Ag4GaIn3Zn4 [P3m1]
functional: PET-MAD-S 1.6 (machine-learned potential)
Hill-averaged shear modulus G_H: 9.30 GPa
Young's modulus E in the Hill approximation: 26.64 GPa
elastic stiffness constant C11: 70.24 GPa
elastic stiffness constant C12: 60.46 GPa
elastic stiffness constant C13: 56.92 GPa
elastic stiffness constant C33: 116.3 GPa

Al6Nb4RhRu [P-3m1]
functional: DFT-r2SCAN
Hill-averaged shear modulus G_H: 102.4 GPa
Young's modulus E in the Hill approximation: 257.5 GPa
mixing enthalpy with respect to P63/mmc Nb2RhAl3 and P63/mmc Nb2RuAl3: -3.095 meV atom⁻¹
ν (Hill average): 0.258
isotropic aggregate V_P: 6.884 km s⁻¹
transverse sound velocity v_t of the polycrystalline aggregate: 3.934 km s⁻¹

TiNbCu [P4/nmm]
functional: PET-OMat-S (machine-learned potential)
Hill-averaged shear modulus G_H: 35.23 GPa
Young's modulus E in the Hill approximation: 97.26 GPa
elastic stiffness constant C11: 177.3 GPa
elastic stiffness constant C12: 123.7 GPa
elastic stiffness constant C13: 100.3 GPa
elastic stiffness constant C33: 215.0 GPa

Mo8TaW2 [C2/m]
functional: PET-MAD-S 1.6 (machine-learned potential)
Hill-averaged shear modulus G_H: 97.95 GPa
Young's modulus E in the Hill approximation: 250.6 GPa
ν (Hill average): 0.279
isotropic aggregate V_P: 5.073 km s⁻¹
transverse sound velocity v_t of the polycrystalline aggregate: 2.808 km s⁻¹
θ_D from the mean sound velocity: 369.6 K

Ba3Zn2Pb4 [C2/m]
functional: PET-OMAD-S (machine-learned potential)
Hill-averaged shear modulus G_H: 16.99 GPa
Young's modulus E in the Hill approximation: 42.38 GPa
Γ-point frequency of the computational cell's topmost phonon branch: 159.9 cm^-1
ν (Hill average): 0.247
isotropic aggregate V_P: 2.593 km s⁻¹
transverse sound velocity v_t of the polycrystalline aggregate: 1.502 km s⁻¹

SiTe [Cmc21]
functional: rVV10
Hill-averaged shear modulus G_H: 17.22 GPa
Young's modulus E in the Hill approximation: 43.40 GPa
ν (Hill average): 0.260

SrYSe2F [P4/nmm]
functional: DFT-PBEsol
Hill-averaged shear modulus G_H: 12.90 GPa
Young's modulus E in the Hill approximation: 36.03 GPa
elastic stiffness constant C11: 104.5 GPa
elastic stiffness constant C12: 42.73 GPa
elastic stiffness constant C13: 37.58 GPa
elastic stiffness constant C33: 81.96 GPa

CaNO2Ta [Pmc21]
functional: DFT-PBEsol
Hill-averaged shear modulus G_H: 88.54 GPa
Young's modulus E in the Hill approximation: 224.2 GPa
ν (Hill average): 0.266
isotropic aggregate V_P: 6.256 km s⁻¹
transverse sound velocity v_t of the polycrystalline aggregate: 3.530 km s⁻¹
θ_D from the mean sound velocity: 504.0 K

Ni6MnFe5 [Cm]
functional: MEAM (force field)
Hill-averaged shear modulus G_H: 63.64 GPa
Young's modulus E in the Hill approximation: 170.2 GPa
Γ-point frequency of the computational cell's topmost phonon branch: 280.3 cm^-1
mixing enthalpy with respect to P2/m NiFe and P2/m NiMn: 0.835 meV atom⁻¹
ν (Hill average): 0.337
isotropic aggregate V_P: 5.610 km s⁻¹

Co2GaIn3Y4 [Cm]
functional: PET-OMat-S (machine-learned potential)
Hill-averaged shear modulus G_H: 23.98 GPa
Young's modulus E in the Hill approximation: 63.76 GPa
Γ-point frequency of the computational cell's topmost phonon branch: 192.9 cm^-1
ν (Hill average): 0.329
isotropic aggregate V_P: 3.829 km s⁻¹
transverse sound velocity v_t of the polycrystalline aggregate: 1.931 km s⁻¹

Au2Nb3Ta [Imma]
functional: PET-MAD-S 1.6 (machine-learned potential)
Hill-averaged shear modulus G_H: 40.64 GPa
Young's modulus E in the Hill approximation: 111.7 GPa
Γ-point frequency of the computational cell's topmost phonon branch: 189.3 cm^-1
mixing enthalpy with respect to P4/nmm Nb2Au and P4/nmm Ta2Au: 1.184 meV atom⁻¹
ν (Hill average): 0.374
isotropic aggregate V_P: 3.911 km s⁻¹

In5N3P2 [R3m]
functional: PET-OMat-S (machine-learned potential)
Hill-averaged shear modulus G_H: 35.13 GPa
Young's modulus E in the Hill approximation: 92.33 GPa
elastic stiffness constant C11: 130.4 GPa
elastic stiffness constant C12: 53.96 GPa
elastic stiffness constant C13: 53.50 GPa
elastic stiffness constant C33: 166.4 GPa

AsCs2PS6 [Imm2]
functional: PET-MAD-S 1.6 (machine-learned potential)
Hill-averaged shear modulus G_H: 4.83 GPa
Young's modulus E in the Hill approximation: 12.40 GPa
Γ-point frequency of the computational cell's topmost phonon branch: 644.3 cm^-1
mixing enthalpy with respect to Immm CsPS3 and Immm CsAsS3: -0.688 meV atom⁻¹
ν (Hill average): 0.285
isotropic aggregate V_P: 2.329 km s⁻¹

B4CoNi3 [Cm]
functional: MACE-MPA-0 (machine-learned potential)
Hill-averaged shear modulus G_H: 111.2 GPa
Young's modulus E in the Hill approximation: 291.8 GPa
Γ-point frequency of the computational cell's topmost phonon branch: 691.0 cm^-1
mixing enthalpy with respect to Cmcm CoB and Cmcm NiB: 0.394 meV atom⁻¹
ν (Hill average): 0.312
isotropic aggregate V_P: 7.457 km s⁻¹

CY3 [Immm]
functional: PET-OMAD-S (machine-learned potential)
Hill-averaged shear modulus G_H: 32.37 GPa
Young's modulus E in the Hill approximation: 80.35 GPa
ν (Hill average): 0.241
isotropic aggregate V_P: 4.497 km s⁻¹
transverse sound velocity v_t of the polycrystalline aggregate: 2.626 km s⁻¹
θ_D from the mean sound velocity: 297.9 K

La4PdPt3P2As2O4 [Fmm2]
functional: MACE-MPA-0 (machine-learned potential)
Hill-averaged shear modulus G_H: 33.36 GPa
Young's modulus E in the Hill approximation: 88.97 GPa
Γ-point frequency of the computational cell's topmost phonon branch: 494.2 cm^-1
ν (Hill average): 0.334
isotropic aggregate V_P: 3.899 km s⁻¹
transverse sound velocity v_t of the polycrystalline aggregate: 1.948 km s⁻¹

CoFe6MnNi16 [Cmmm]
functional: MEAM (force field)
Hill-averaged shear modulus G_H: 80.34 GPa
Young's modulus E in the Hill approximation: 210.4 GPa
Γ-point frequency of the computational cell's topmost phonon branch: 299.7 cm^-1
mixing enthalpy with respect to Fmmm MnFe3Ni8 and Fmmm CoFe3Ni8: 0.063 meV atom⁻¹
ν (Hill average): 0.309
isotropic aggregate V_P: 5.851 km s⁻¹

AsGa4In2P5 [P3m1]
functional: DFT-PBEsol
Hill-averaged shear modulus G_H: 42.31 GPa
Young's modulus E in the Hill approximation: 106.7 GPa
elastic stiffness constant C11: 136.4 GPa
elastic stiffness constant C12: 45.31 GPa

BrCl6Cs2Cu [I4/mmm]
functional: PET-OMAD-S (machine-learned potential)
Hill-averaged shear modulus G_H: 6.55 GPa
Young's modulus E in the Hill approximation: 17.11 GPa
elastic stiffness constant C11: 27.56 GPa
elastic stiffness constant C12: 21.26 GPa
elastic stiffness constant C13: 1.06 GPa
elastic stiffness constant C33: 32.67 GPa

MoRu12V3 [Imm2]
functional: DFT-r2SCAN
Hill-averaged shear modulus G_H: 130.6 GPa
Young's modulus E in the Hill approximation: 341.7 GPa
Γ-point frequency of the computational cell's topmost phonon branch: 265.3 cm^-1
ν (Hill average): 0.308
isotropic aggregate V_P: 6.494 km s⁻¹
transverse sound velocity v_t of the polycrystalline aggregate: 3.422 km s⁻¹

BeMg5S3Te3 [Cm]
functional: PET-OMat-S+D3(BJ) (machine-learned potential)
Hill-averaged shear modulus G_H: 15.87 GPa
Young's modulus E in the Hill approximation: 42.73 GPa
Γ-point frequency of the computational cell's topmost phonon branch: 557.4 cm^-1
ν (Hill average): 0.346
isotropic aggregate V_P: 4.476 km s⁻¹
transverse sound velocity v_t of the polycrystalline aggregate: 2.170 km s⁻¹

V5Mo3 [P4/mmm]
functional: MACE-MPA-0 (machine-learned potential)
Hill-averaged shear modulus G_H: 52.29 GPa
Young's modulus E in the Hill approximation: 146.2 GPa
elastic stiffness constant C11: 390.6 GPa
elastic stiffness constant C12: 148.7 GPa
elastic stiffness constant C13: 164.3 GPa
elastic stiffness constant C33: 404.6 GPa

wurtzite AlSb [P63mc]
functional: DFT-PBEsol
Hill-averaged shear modulus G_H: 28.17 GPa
Young's modulus E in the Hill approximation: 71.96 GPa
elastic stiffness constant C11: 95.19 GPa
elastic stiffness constant C12: 37.48 GPa
elastic stiffness constant C13: 27.12 GPa
elastic stiffness constant C33: 110.7 GPa
experiment: AlSb (F-43m): shear modulus = 31.9 GPa; AlSb (zincblende, F-43m): Young's modulus = 79.4 GPa (isotropic polycrystal average)

BiOS [I4/mmm]
functional: MACE-MPA-0 (machine-learned potential)
Hill-averaged shear modulus G_H: 25.74 GPa
Young's modulus E in the Hill approximation: 70.47 GPa
elastic stiffness constant C11: 144.2 GPa
elastic stiffness constant C12: 87.16 GPa
elastic stiffness constant C13: 53.29 GPa
elastic stiffness constant C33: 136.7 GPa